Calculated properties

Crystal; Symmetry; System; Functional; Remark; Result; lab value
Fe5Ga; P4/mmm; -; PBEsol+DMFT; -; "largest lasting moment of a d shell in the paramagnet 1.999 μB; largest instantaneous moment of a d shell 2.436 μB"; -
Ta2WSiC4; P3m1; -; DFT (r2SCAN); -; formation energy 0.08 eV/atom; -
RbK4CuSb2; R-3m; -; DFT (PBEsol); -; "elastic constant C13 4.88 GPa; elastic constant C33 42.66 GPa; elastic constant C44 1.41 GPa; Poisson's ratio (Hill average) 0.354"; -
Cd3MgS3Se; Amm2; -; r2SCANh; -; "onset of strong absorption (10 per μm) 3.561 eV; reflectance at 589 nm 17.97 %; refractive index at 589 nm 2.472; extinction coefficient at 589 nm 0.001; refractive index at 193 nm 2.940; extinction coefficient at 193 nm 1.595"; -
Ti8Cr; I4/mmm; -; PET-OMat-S (machine-learned potential); -; lowest optical phonon at the zone centre (negative if imaginary) -76.15 cm⁻¹; -
HfAu4; I4/m; -; PET-OMAD-S (machine-learned potential); -; "elastic constant C44 65.32 GPa; Poisson's ratio (Hill average) 0.380; longitudinal speed of sound in a polycrystal 3.423 km/s; transverse speed of sound in a polycrystal 1.506 km/s; elastic Debye temperature 195.6 K"; -
Ti3S; P6322; -; SevenNet-0 (machine-learned potential); doubtful: it relaxed to a cell whose proportions differ from the given one's by over 8%; formation energy -0.71 eV/atom; -
InB2N3; P63/m; -; rVV10; -; elastic constant C44 -3.09 GPa; -
GaBiO; R-3m; -; GAM; doubtful: it includes the strain energy of another functional's geometry; formation energy -0.64 eV/atom; -
Ni3Fe; Pmmn; -1% biaxial strain in the (001) plane; DFT (PBEsol); -; magnetic moment 1.12 μB/atom; unstrained Ni3Fe (Cu3Au type, Pm-3m): saturation moment per atom = 1.2 μB (ordered, approximate)
β-CoGa; -; under 10 GPa; HISS; -; calculated band gap 0.00 eV; -
In3IrO6; R-3; -; MACE-MPA-0 (machine-learned potential); -; formation energy -1.43 eV/atom; -
Co6BGa2; P-62m; without spin polarization; DFT (r2SCAN); -; volume 10.3 Å³/atom; -
Sr2CaSn3O9; Pm; -; rigid-ion Morse (force field); -; bulk modulus 153 GPa; -
zinc metasilicate; Ibam; +2% [001] uniaxial strain, lateral dimensions fixed; WC; -; calculated smallest direct gap 3.567 eV; -
AuAgCo6In4; P3m1; -; DFT (r2SCAN); -; formation energy 0.18 eV/atom; -
V4FeAl2O; P-3m1; -; DFT (r2SCAN); -; calculated band gap 0.00 eV; -
CeYAu4In2; P4/mmm; -; DFT (PBEsol); -; volume 20.9 Å³/atom; -
TlNiInF6; P312; -; SCAN+rVV10; -; formation energy -2.44 eV/atom; -
Zr2CrMnCo2; Cmcm; -; PET-OMat-S (machine-learned potential); -; lowest optical phonon at the zone centre (negative if imaginary) 69.45 cm⁻¹; -
monteponite (cadmium oxide); -; +2% equibiaxial strain in (001); rev-vdW-DF2; -; volume 13.6 Å³/atom; unstrained CdO (Fm-3m): volume = 12.94 Å³/atom (diffraction)
Ti6CoCu; I4/mmm; -; DFT (PBEsol); -; formation energy -0.13 eV/atom; -
silver tetracyanoborate; P-43m; -0.8% equibiaxial strain in (001); HSE12; -; "onset of strong absorption (10 per μm) 6.576 eV; reflectance at 589 nm 4.864 %; refractive index at 589 nm 1.566; extinction coefficient at 589 nm 0.000; refractive index at 193 nm 2.077; extinction coefficient at 193 nm 0.005"; -
Mg3VCo4; R-3m; -; DFT (PBEsol); -; formation energy 0.08 eV/atom; -